* KErO2 (space group R-3m): DFT-HSE06 formation energy per atom -2.88 eV/atom
* CsSbAs2O6 (space group P-3m1): r2SCAN+rVV10 formation energy per atom -1.53 eV/atom
* Ba3GeTc2O9 (space group P4/mmm): DFT-r2SCAN formation energy per atom -2.37 eV/atom
* RbNiF3 (space group P63/mmc): r2SCAN+U formation energy per atom -2.64 eV/atom
* RaSi7P10 (space group P1), ISPIN = 1: DFT-r2SCAN formation energy per atom -0.36 eV/atom
* CuBe2AlS4 (space group Pc): DFT-PBE formation energy per atom -0.92 eV/atom
* K2GeF6 (space group Fm-3m): DFT-HSE06 formation energy per atom -2.87 eV/atom; vs lab value: K2GeF6 (P-3m1): formation enthalpy -2603 kJ/mol (at 298 K, by solution calorimetry)
* KLiMoO4 (space group P2_13): DFT-r2SCAN formation energy per atom -2.30 eV/atom
* CsSrBr2Cl (space group P42/mcm): r2SCAN+rVV10 formation energy per atom -2.41 eV/atom
* Sc3Ti2Pt3 (space group P6_3/mcm): DFT-r2SCAN formation energy per atom -1.04 eV/atom
* Pt2CuZn (space group P4/mmm): DFT-r2SCAN formation energy per atom -0.41 eV/atom
* BeTi2O3 (space group P-62m): r2SCAN+U formation energy per atom -2.51 eV/atom
* CdClF (space group P4/nmm): DFT-r2SCAN formation energy per atom -1.86 eV/atom
* BaHfCl6 (space group R-3): r2SCAN+rVV10 formation energy per atom -2.47 eV/atom
* Cd2FeO4 (space group Pbam): r2SCAN+U formation energy per atom -1.30 eV/atom
* Ta3Ni4Ga5 (space group P-43m): r2SCAN+rVV10 formation energy per atom -0.28 eV/atom